At the PBEsol level, the (110) surface of CoMn [Pm-3m] (4.0 Å film) shows a γ_surf of 2.8 J/m^2.

According to HSE06@PBE, Janus SnSSe [P3m1] has a calculated lowest direct bandgap of 2.002 eV.

According to rVV10, a sheet of SnGeSe₄ [C2/m] (2 layers) has a CBM depth below vacuum of 5.7 eV.

According to rev-vdW-DF2, a neutral Ta interstitial in TaPtSe4 [P-3m1] (24-atom cell) has a displacement d_max of the most displaced host atom of 0.408 angstrom.

At the r²SCAN+SOC level, B₆N₃SbP₂ [P31m] shows a cell volume per atom of 10 Å³/atom.

At the LAK level, HfSi₂N₄ [Cc] shows a calculated VBM–CBM gap of 2.6 eV.

At the HSE06@PBE level, SiSe₂ [C2/c] shows a calculated max. energy gap near E_F of 2.607 eV and a calculated energy gap between occupied and unoccupied states of 2.607 eV. Experiment gives SiSe2 (phase not stated) a band gap of 2.4 eV.

At the PBE+D3 level, a sheet of BiSb₃SeTe₅ [Cm] (2 layers) shows a calculated lowest direct bandgap of 0.402 eV.

According to PBE+D3(BJ), the (10-11) surface of BeF2 [P6222] (6.6 Å film) has a CBM depth below vacuum of 2.4 eV.

At the PBE level, a Si₂N₂O(0 1 0) slab [Cmc2₁] (11.1 Å film) shows a γ_surf of 2.0 J/m^2.

At the PBEsol level, a MnFeCo₂(1 1 0) slab [P4mm] (3.4 Å film) shows a largest atomic spin magnetic moment of 3.420 μ_B.

According to PBE, a monoclinic ZrO₂(0 0 1) slab [P2₁/c] (7.8 Å film) has an ionisation energy of 7.3 eV.

According to PBE, W₂MoSi₆ [Fmmm] has an enthalpy of formation of -0.4 eV atom⁻¹.

According to LDA, the (10-10) surface of wurtzite AlN [P63mc] (8.1 Å film) has a CBM depth below vacuum of 3.2 eV. Experimentally, AlN (wurtzite, P63mc) has an electron affinity of 1.9 eV (298 K).

According to MS2, BaSrZr2O6 [Fm-3m] (remark: doubtful: it includes the strain energy of another functional's geometry) has a mixing energy relative to BaZrO₃ and SrZrO₃ in the Pm3̄m structure of 3.055 meV per atom.

According to PBEsol, HfZrN₂ [C2/m] has a DOS within ~0.4 eV of E_F of 0.310 states/eV per atom.

According to PET-OMat-S (machine-learned potential), In₃Ga₂P₂As₃ [Imm2] has an enthalpy of formation of -0.3 eV atom⁻¹.

According to PBE, a (100) film of Pd₂Ni₃ (about 7 Å thick ({211} on the underlying cubic axes), with In for the outermost Pd) has a magnetic moment per atom of 0.4 μB/atom.

According to r2SCAN, K2NiF4-type Sr₂CrO₄ has a magnetic moment per atom of 0.3 μB/atom.

According to PET-MAD-S 1.6+D3(BJ) (machine-learned potential), an InAl₂BP₄(112̄0) slab [P3m1] (3.8 Å film) has a γ_surf of 0.6 J/m^2.

At the PBE+U level, a rutile-type CoF₂(1 0 0) slab (11.5 Å film) shows a magnetic moment per atom of 1.0 μB/atom.

According to r2SCAN, a W₂Si₃Ge(0 1 0) slab [Amm2] (9.1 Å film) has an electron work function of 4.4 eV.

According to PBE, a ScInN₂(1 1 0) slab [P4/mmm] (4.6 Å film) has an ionisation energy of 3.8 eV.

According to r2SCAN, the neutral Na_Zn defect in Na₂ZnTaO₄ [P6̄m2] (32-atom cell) has an average displacement of first-nearest-neighbor atoms away from the defect site of 0.171 angstrom and a displacement d_max of the most displaced host atom of 0.171 angstrom.

According to PBE+D3(BJ), Be₂IBr₃ [Cm] has a harmonic mean of the directional hole effective masses of 2.521 m_0, a Hill-averaged shear modulus G_H of 5.93 GPa, an isotropic Young's modulus in the Voigt–Reuss–Hill (VRH) scheme of 14.73 GPa, a frequency of the highest optical mode at Γ in the computed cell of 568.5 cm^-1, a mixing energy relative to BeBr₂ and BeI₂ in the Ibam structure of 5.294 meV per atom and a ν (Hill average) of 0.242.

At the PBEsol level, YTi₂Si₂ [P3̄m1] shows a magnetic moment per atom of 0.3 μB/atom.

At the PBE level, rutile MnO₂ shows a DOS within ~0.4 eV of E_F of 0.234 states/eV per atom and a largest atomic spin magnetic moment of 2.465 μ_B. As measured, it has an ordered moment of 2.34 μB (for Mn).

According to r2SCAN, the As_Se defect in Tl₃VSe₄ [I4̄3m] (25% As) has a calculated max. energy gap near E_F of 0.819 eV and a calculated energy gap between occupied and unoccupied states of 0.000 eV.

At the GFN1-xTB (tight binding) level, PbGe₇ [P3m1] shows a DOS within ~0.4 eV of E_F of 0.137 states/eV per atom.

According to LDA, a sheet of WSSe [P3̄m1] (2 layers) has a calculated VBM–CBM gap of 1.0 eV. Measurements on WSSe (P3m1) find an optical gap of 1.9 eV (film, 1 layer, 0 K, photoluminescence).

At the PBEsol level, a RuCoCuAl₃(0 1 0) slab [Amm2] (6.2 Å film) shows an electron work function of 4.9 eV.

At the GFN1-xTB (tight binding) level, ZrGeSi₄N₈ [Pm] shows a compression modulus of 126 GPa.